MACE-MPA-0 (machine-learned potential) run on Ni5Pd3 (space group I4/mmm), -1% isotropic strain within the (001) plane finished: average volume per atom = 12.6 Å³ per atom
r2SCAN run on B1 CaO, at a pressure of 6 GPa finished: average volume per atom = 13.3 Å³ per atom [measured: CaO (Fm-3m) at ambient pressure: volume = 13.97 Å³/atom (293 K, diffraction)]
GFN1-xTB (tight binding) run on delta-VN finished: average volume per atom = 8.3 Å³ per atom [measured: volume = 8.79 Å³/atom (diffraction)]
SevenNet-l3i5 (machine-learned potential) run on Ag2Ga2SeS3 (space group P1) (remark: doubtful) finished: average volume per atom = 23.3 Å³ per atom
MACE-MPA-0 (machine-learned potential) run on MgCu3O4 (space group P-43m) finished: average volume per atom = 11.9 Å³ per atom
PBEsol run on Si2CGe (space group P-4m2) finished: average volume per atom = 14.9 Å³ per atom
MACE-MPA-0 (machine-learned potential) run on GaPO4 (space group I-4), +2.4% strain applied along the [110] axis finished: average volume per atom = 16.3 Å³ per atom [measured: unstrained GaPO4 (P3121): volume = 12.74 Å³/atom (293 K, diffraction)]
GFN1-xTB (tight binding) run on ordered Si0.25Ge0.75C (space group P-43m), +3% isotropic strain within the (111) plane finished: average volume per atom = 12.7 Å³ per atom
PBE+U run on Rb2NaGdF6 (space group I4/m) finished: average volume per atom = 18.7 Å³ per atom
LDA run on In2SbI (space group P-6m2) finished: average volume per atom = 35.5 Å³ per atom
PBEsol run on CaF2 (space group P4/mmm) finished: average volume per atom = 13.4 Å³ per atom [measured: CaF2 (Fm-3m): volume = 13.50 Å³/atom (100 K, diffraction)]
PBEsol run on Fe (space group Fm-3m) (remark: doubtful) finished: average volume per atom = 9.8 Å³ per atom [measured: Fe (Im-3m): volume = 11.64 Å³/atom (10 K, diffraction)]
rev-vdW-DF2 run on SiBr4 (space group P21/c), -1.5% uniaxial strain along [001] finished: average volume per atom = 32.4 Å³ per atom [measured: unstrained SiBr4 (P21/c): volume = 33.91 Å³/atom (147 K, diffraction)]
PET-MAD-S 1.6 (machine-learned potential) run on AgGaS2 (space group Amm2) finished: average volume per atom = 19.5 Å³ per atom [measured: AgGaS2 (I-42d): volume = 21.15 Å³/atom (diffraction)]
PET-OMat-S (machine-learned potential) run on SnC (space group P6_3mc), +1.5% strain applied along the [1-100] axis finished: average volume per atom = 16.6 Å³ per atom
PET-OMat-S (machine-learned potential) run on Ir4Ni4Ge3Si5 (space group Pm) finished: average volume per atom = 14.0 Å³ per atom
PBEsol run on FeNi (space group R-3m) finished: average volume per atom = 10.8 Å³ per atom [measured: FeNi (P4/mmm): volume = 11.49 Å³/atom (diffraction)]
PBEsol run on TiTaN2 (space group P3m1), +0.8% biaxial strain in the (0001) plane finished: average volume per atom = 12.4 Å³ per atom
PET-OMat-S (machine-learned potential) run on MoWO5 (space group I4mm), at a pressure of 3 GPa finished: average volume per atom = 18.0 Å³ per atom
SCAN run on AuS (space group F-43m) finished: average volume per atom = 21.4 Å³ per atom
rev-vdW-DF2 run on YCl (space group F-43m) finished: average volume per atom = 29.4 Å³ per atom
CHGNet 0.3.0 (machine-learned potential) run on ZrVN2 (space group P4/mmm), +0.75% strain applied along the [110] axis finished: average volume per atom = 10.8 Å³ per atom
PBE run on ScNbO4 (space group P-4m2) finished: average volume per atom = 10.8 Å³ per atom
LDA run on CuAu-ordered In0.5Ga0.5Sb finished: average volume per atom = 30.4 Å³ per atom
PET-OMAD-S (machine-learned potential) run on WO3 (space group Pm-3m) finished: average volume per atom = 13.8 Å³ per atom [measured: WO3 (P21/c): volume = 13.22 Å³/atom (diffraction)]
PET-MAD-S 1.6+D3(BJ) (machine-learned potential) run on InTe (space group P6_3/mmc) finished: average volume per atom = 35.4 Å³ per atom [measured: InTe (Fm-3m): volume = 29.22 Å³/atom (diffraction)]
PBE run on InP3O9 (space group Cc) finished: average volume per atom = 13.8 Å³ per atom [measured: volume = 13.12 Å³/atom (diffraction)]
PET-OMat-S (machine-learned potential) run on ZrHf2C2Si (space group P3m1) finished: average volume per atom = 14.9 Å³ per atom
PBEsol run on InGa2AlSb4 (space group R3m) finished: average volume per atom = 30.2 Å³ per atom
PET-OMat-S (machine-learned potential) run on CoCuGeSi (space group Pmc21), +2.4% uniaxial strain along [010] finished: average volume per atom = 13.5 Å³ per atom
GFN1-xTB (tight binding) run on C (space group Cmcm) finished: average volume per atom = 6.0 Å³ per atom [measured: C (Fd-3m): volume = 5.67 Å³/atom (323 K, diffraction)]
PET-OMat-S (machine-learned potential) run on MoSiC2 (space group P3m1), +0.75% biaxial strain in the (0001) plane finished: average volume per atom = 11.7 Å³ per atom